{"compound": "BiNa3O4", "space_group": "P2/c", "system": "tin incorporated on the bismuth sublattice, 1-in-4 replacement", "method": "r2SCAN", "total magnetic moment per cell [μB]": 1, "largest atomic spin magnetic moment [μB]": 0.408}
{"compound": "Sc5InN6", "space_group": "C2/m", "method": "BLYP", "remark": "doubtful: it includes the strain energy of another functional's geometry", "ΔEf [eV atom⁻¹]": -1.52}
{"compound": "WMoSe2S2", "space_group": "P3m1", "system": "Br substituting for S (site 2 of 4), 1 in 12", "method": "r2SCAN+rVV10", "remark": "doubtful", "total magnetic moment per cell [μB]": 0.372, "largest atomic spin magnetic moment [μB]": 0.071}
{"compound": "InGd3N", "space_group": "Pm-3m", "method": "r2SCAN", "V/N [A^3/atom]": 23.2, "measured": "volume 23.00 Å³/atom (diffraction)"}
{"compound": "HgPbTe2", "space_group": "R3m", "system": "atomically thin sheet, number of layers: 1", "method": "optB86b-vdW", "hole effective mass mh* harmonically averaged over directions [m₀]": 0.084}
{"compound": "Sc2Te3 (scandium(III) telluride)", "space_group": "R-3m", "system": "atomically thin sheet, 3-layer", "method": "MACE-MPA-0+D3(BJ) (machine-learned potential)", "energy of cleavage [J/m2]": 0.41}
{"compound": "InN (indium nitride)", "system": "(11-20) surface plane, t_film = 9.0 Å", "method": "r2SCAN+D3(BJ)", "E_vac − E_CBM [eV]": 4.94, "measured": "InN (P63mc): electron affinity 5.8 eV"}
{"compound": "Ga3PAsSb", "space_group": "P3m1", "system": "neutral Ga-on-As antisite, 24-atom cell", "method": "PBEsol", "average displacement of first-nearest-neighbor atoms away from the defect site [Å]": -0.039, "maximum change in position of a host atom [Å]": 0.047}